ScMn3Pb2 (P-3m1) by GGA-PBEsol (remark: not the ground state) => Poisson's ratio (Voigt–Reuss–Hill average) 0.344, longitudinal wave velocity of the polycrystalline aggregate 3.702 km/s, isotropic aggregate VS 1.805 km/s, Debye temperature (elastic) 230.6 K
BaIn2Te2Se2 (C2, #5) by MACE-MPA-0 (machine-learned potential) => isotropic aggregate VS 1.550 km/s, Debye temperature (elastic) 154.6 K
Sc2HfTe4 (Cmmm), -1% biaxial strain in the (001) plane by GGA-PBEsol => wavenumber of the lowest-lying optical phonon at the Brillouin zone centre (negative if imaginary) 35.41 cm-1
ZrTaN (P4/nmm, #129) by WC => electronic density of states near the Fermi level (within about 0.2 eV) 0.462 states/eV per atom
MgCd2S3 (P-3m1), +1.5% biaxial strain in the (0001) plane by RS-DDH => calculated minimum direct energy gap 2.575 eV
Nb3C2 (C2/m) by r²SCAN => room-temperature resistivity 39.5 μΩ·cm
SrPdSn2Si (I4mm) by PET-OMat-S (machine-learned potential) => elastic stiffness c44 31.71 GPa, Poisson's ratio (Voigt–Reuss–Hill average) 0.335, longitudinal wave velocity of the polycrystalline aggregate 3.823 km/s, isotropic aggregate VS 1.903 km/s, Debye temperature (elastic) 220.4 K
AsSeCl (P3m1, #156) by r2SCAN+D3(BJ) => atomic volume 23.9 Å³/atom
Y2IrSi (Amm2, #38), ε_[001] = +1%, uniaxial by r2SCAN+SOC => electronic density of states near the Fermi level (within about 0.2 eV) 0.610 states/eV per atom, ⟨vF⟩ 3.141 10⁵ m/s, E_strain 0.541 meV atom⁻¹, σ (uniaxial, tension positive) 0.708 GPa
AlB5N6 (P3m1), +2.25% biaxial strain in the (0001) plane by r²SCAN => atomic volume 6.9 Å³/atom
CdMg2S2Se (Cmc2_1, #36) by GGA-PBEsol => isotropic aggregate VS 2.183 km/s, Debye temperature (elastic) 252.7 K
Ni3Sn (I4/mmm, #139) by PET-OMat-S (machine-learned potential) => atomic volume 12.9 Å³/atom; vs observed: Ni3Sn (Fm-3m): volume 13.37 Å³/atom (diffraction)
Cd2TiSe2S2 (Fmm2, #42) by GGA-PBEsol => atomic volume 26.3 Å³/atom
AgZn2InO4 (I-42m), -1% uniaxial strain along [110] by PET-MAD-S 1.6 (machine-learned potential) => wavenumber of the lowest-lying optical phonon at the Brillouin zone centre (negative if imaginary) 49.73 cm-1
TiAuZnIn (F-43m, #216) by SCAN+rVV10 => atomic volume 16.9 Å³/atom
Ta3MoGa2C2 (P3m1, #156) by GGA-PBEsol => room-temperature resistivity 24.7 μΩ·cm
MgCdPd3Si (R3m, #160), ε_[1-100] = +1.6%, uniaxial by r²SCAN => atomic volume 16.3 Å³/atom
ordered Hg0.4Zn0.6S0.8Se0.2 (I-4m2, #119) by PET-MAD-S 1.6 (machine-learned potential) => atomic volume 22.6 Å³/atom
TiRh2NiB (P4/mmm, #123) by MACE-MPA-0 (machine-learned potential) => shear modulus (VRH average) 71.56 GPa, Young's modulus (Voigt–Reuss–Hill average) 193.2 GPa, elastic stiffness c11 412.6 GPa, elastic stiffness c12 137.5 GPa, elastic stiffness c13 114.8 GPa, elastic stiffness c33 372.3 GPa
NaLaAuSb (F-43m) by GGA-PBEsol => calculated minimum direct energy gap 0.392 eV
ordered HgS0.25Se0.5Te0.25 (P2/m, #10) by SCAN (remark: doubtful) => electronic density of states near the Fermi level (within about 0.2 eV) 0.500 states/eV per atom
YHBrI (R3m, #160) by RPA@r2SCAN (remark: doubtful: it includes the strain energy of another functional's geometry) => formation energy from the elements -1.66 eV/atom
Na2AgInSe2 (P-6m2, #187) by WC => formation energy from the elements -0.45 eV/atom
magnesium silicofluoride (Fm-3m, #225) by SCAN+rVV10 => formation energy from the elements -3.64 eV/atom